Calculated properties

ilmenite-type BiAgO₃
functional: r2SCAN meta-GGA
density of states N(E) averaged over approximately E_F ± 0.2 eV: 0.650 states/eV per atom

VMoN2 [P4/mmm], on the lattice of HfMoN2
functional: AM05
density of states N(E) averaged over approximately E_F ± 0.2 eV: 0.997 states/eV per atom
average Fermi velocity: 3.190 10⁵ m/s
degree of spin polarisation around E_F: 25.33 %
maximum local spin moment: 1.048 μ_B

SrMg [Pm-3m], at 2 GPa
functional: DFT-LDA
density of states N(E) averaged over approximately E_F ± 0.2 eV: 0.706 states/eV per atom
average Fermi velocity: 5.041 10⁵ m/s

MoZrS₅ [I4mm], under 4 GPa pressure
functional: DFT (PBE)
density of states N(E) averaged over approximately E_F ± 0.2 eV: 0.435 states/eV per atom

ordered CoGe₀.₄Si₀.₆ [C2/m], (001)-plane biaxial strain: +1.5%, cell clamped out of plane
functional: DFT (PBEsol)
density of states N(E) averaged over approximately E_F ± 0.2 eV: 0.552 states/eV per atom
degree of spin polarisation around E_F: -0.48 %
maximum local spin moment: 0.588 μ_B
ΔE vs. the undeformed cell: 5.899 meV/atom
average in-plane stress (σ_xx + σ_yy)/2 (tensile > 0): 5.466 GPa

Co₂CaSrO₅ [Pmmm], (001) in-plane biaxial strain of -2.4%
functional: LDA+U
density of states N(E) averaged over approximately E_F ± 0.2 eV: 0.135 states/eV per atom
degree of spin polarisation around E_F: -46.30 %
maximum local spin moment: 2.581 μ_B

Ti3Mn3InSb [Amm2], +2.4% biaxial strain in the (001) plane
functional: DFT (PBEsol)
remark: doubtful
density of states N(E) averaged over approximately E_F ± 0.2 eV: 0.852 states/eV per atom
degree of spin polarisation around E_F: -11.92 %
maximum local spin moment: 2.577 μ_B
ΔE vs. the undeformed cell: 10.66 meV/atom
average in-plane stress (σ_xx + σ_yy)/2 (tensile > 0): 4.708 GPa

CrLaGe₃ [P6₃/mmc], uniaxially strained by -3% along [112̄0]
functional: r2SCAN meta-GGA
density of states N(E) averaged over approximately E_F ± 0.2 eV: 0.392 states/eV per atom
degree of spin polarisation around E_F: 33.55 %
maximum local spin moment: 2.356 μ_B
measured: unstrained CrLaGe3 (hexagonal BaNiO3-type, P63/mmc): ordered moment 1.22 μB (for Cr, neutron diffraction)

KSn2 [Fd-3m], on the lattice of KBi2
functional: DFT (PBEsol)
remark: doubtful
density of states N(E) averaged over approximately E_F ± 0.2 eV: 0.983 states/eV per atom

RuNiSi4 [R-3m], at 7.5 GPa
functional: r2SCAN meta-GGA
density of states N(E) averaged over approximately E_F ± 0.2 eV: 0.294 states/eV per atom

B2 CoFe [Pm-3m]
functional: r2SCAN meta-GGA
density of states N(E) averaged over approximately E_F ± 0.2 eV: 0.354 states/eV per atom
average Fermi velocity: 6.521 10⁵ m/s
degree of spin polarisation around E_F: -29.31 %
maximum local spin moment: 3.034 μ_B
measured: ordered moment 3 μB (B2, for Fe, ordered alloy, approximate value, polarised neutron diffraction)

NbVSe₄ [P6̄m2], (0001) in-plane biaxial strain of -1.6%
functional: PBE+D3(BJ)
density of states N(E) averaged over approximately E_F ± 0.2 eV: 0.597 states/eV per atom
degree of spin polarisation around E_F: -15.50 %
maximum local spin moment: 0.855 μ_B
ΔE vs. the undeformed cell: 6.709 meV/atom
average in-plane stress (σ_xx + σ_yy)/2 (tensile > 0): -3.139 GPa